Sr2MnV2O9 in P21 by PBE+U -> atomic volume 14 Å^3/atom
ω-Ti by rev-vdW-DF2 -> atomic volume 17 Å^3/atom [measured: Ti (P63/mmc): volume = 17.66 Å³/atom (diffraction)]
wurtzite BAs in P63mc, +2.4% biaxial strain in the (0001) plane by GGA-PBE -> atomic volume 15 Å^3/atom [measured: unstrained BAs (F-43m): volume = 13.63 Å³/atom (diffraction)]
AlIn₄P₃As₂ in R3m by GGA-PBE -> atomic volume 27 Å^3/atom
GaInSb₂ in P3m1, uniaxial [112̄0] strain of -2.4% by DFT-LDA -> atomic volume 30 Å^3/atom
VN in P63mc by GGA-PBE -> atomic volume 11 Å^3/atom [measured: VN (Fm-3m): volume = 8.79 Å³/atom (diffraction)]
MgLi₂Si₂O₆ in R3̄ by MACE-MPA-0 (machine-learned potential) -> atomic volume 11 Å^3/atom
Sr2RuNbO6 in P4/mmm, -2% uniaxial strain along [001] by SevenNet-0 (machine-learned potential) -> atomic volume 13 Å^3/atom
Pb₄HgRh in I422 by GGA-PBE -> atomic volume 26 Å^3/atom
NiCoRuSi₆ in P3m1, pressure: 4.5 GPa by GGA-PBEsol -> atomic volume 13 Å^3/atom
Al₃GaSc₂N₆ in Cm, (100) plane strained biaxially by +1% by GGA-PBE -> atomic volume 10 Å^3/atom
wurtzite SiGe in P6₃mc by GGA-PBE -> atomic volume 22 Å^3/atom